Calculated properties

With r²SCAN, we obtain for HfZrO4 (Pmmn) (+1.5% biaxial strain in the (001) plane) a lattice parameter a of 3.635 Å, a b of 3.636 Å, a c-axis length of 10.34 Å, a theoretical density of 8.110 g/cm³, an average nearest-neighbour interatomic distance of 2.079 Å and a minimum first-shell distance around O of 2.073 Å.

Calculations on Hg3Sb2 (Pn-3m) (on the lattice of Cd3Sb2) with TPSS (remark: doubtful) yield a density of states N(E) averaged over approximately EF ± 0.2 eV of 0.429 states/eV per atom.

With SevenNet-l3i5 (machine-learned potential), we obtain for YCuOS (P-6m2) a heat of formation of -1.53 eV/atom.

With PBEsol, we obtain for AgInSn (F-43m) a volume per atom of 25.4 Å^3/atom.

In experiments on O2Si (quartz, P3121), the band gap is 9.0 eV (approximate). With rev-vdW-DF2, we obtain for coesite (O2Si) (C2/c) a calculated bandgap energy of 5.67 eV.

With MACE-MPA-0 (machine-learned potential), we obtain for InSe (Pnnm) (started as Pnnm) (remark: doubtful: it relaxed to a cell whose proportions differ from the given one's by over 8%) a volume per atom of 28.7 Å^3/atom.

With PBEsol, we obtain for As3Ga2In (P3m1) a lowest zone-center optical phonon frequency (negative if imaginary) of 42.11 cm⁻¹.

As measured, Si0.5Ge0.5 (diamond-type random alloy, Fd-3m) has a highest zone-centre phonon of 490 cm⁻¹ (film, 300 K, Raman scattering). Calculations on wurtzite Si0.5Ge0.5 (+2% biaxial strain in the (0001) plane) with PBEsol (remark: without LO-TO splitting) yield a highest Γ-point phonon frequency of 396 cm⁻¹.

With LDA, we obtain for InGaSe2Te (Cm) (remark: doubtful: it includes the strain energy of another functional's geometry) a heat of formation of -0.33 eV/atom.

With PBE, we obtain for Ta2N2PCl (Pc) a volume per atom of 14.5 Å^3/atom.

With PET-OMat-S (machine-learned potential), we obtain for O5WZr (Pm) a bulk modulus B0 of 102 GPa.

With PBE+D3(BJ), we obtain for ordered Zn0.25Cd0.75Se (I-42m) (-0.8% uniaxial strain along [110]) a strain-induced change in total energy of 0.139 meV per atom and a uniaxial stress (tension positive) of -0.238 GPa.

With PBE, we obtain for Mg3ZnO4 (R-3m) (-0.5% uniaxial strain along [0001]) a strain-induced change in total energy of 0.239 meV per atom.

With PBEsol, we obtain for Ag3Mo2Ru3 (Amm2) a lattice parameter a of 4.443 Å, a b of 5.541 Å, a c-axis length of 9.729 Å, a theoretical density of 11.35 g/cm³, an average nearest-neighbour interatomic distance of 2.620 Å and a minimum first-shell distance around Ru of 2.497 Å.

With PBE, we obtain for ClNi3PY2 (R3m) (-2% uniaxial strain along [0001]) an average lateral strain of 0.791 %.

Calculations on Al5Cu3Ni2 (P4/mmm) with r²SCAN yield a density of states N(E) averaged over approximately EF ± 0.2 eV of 0.214 states/eV per atom.

Calculations on TaNbO5 (P21/m) with HSE06 yield a calculated smallest direct gap of 3.573 eV.

With PBE, we obtain for AlGaN2 (P3m1) a theoretical density of 4.624 g/cm³, an average nearest-neighbour interatomic distance of 1.925 Å, a lattice parameter a of 3.173 Å, a c-axis length of 10.28 Å and an average distance from the N site to its 4 nearest neighbors of 1.938 Å.

Calculations on a 2D sheet of PbTe3Ti with HSEsol (remark: doubtful: this k-mesh is coarse for a metal) yield a work function φ of 5.25 eV.

Calculations on Li5Ni5O12Sn2 (C2) with r²SCAN yield a maximum local spin moment of 1.640 μB.

With PBEsol, we obtain for CaO2SSn (P4/mmm) (at 3 GPa) a lattice parameter a of 3.989 Å, a c-axis length of 5.008 Å, a theoretical density of 4.643 g/cm³, an average nearest-neighbour interatomic distance of 2.262 Å and an average distance from the Ca site to its 12 nearest neighbors of 3.074 Å.

Measurements on BaO3Ti (Pm-3m) find a volume of 12.87 Å³/atom (diffraction). Calculations on cubic perovskite BaO3Ti with PBEsol yield a volume per atom of 12.6 Å^3/atom.

Calculations on AgHf2Sb3 (P-4m2) with PET-OMat-S (machine-learned potential) yield a volume per atom of 23.0 Å^3/atom.

With PBE+D3(BJ), we obtain for MoS8Ta4 (P-3m1) a volume per atom of 17.2 Å^3/atom.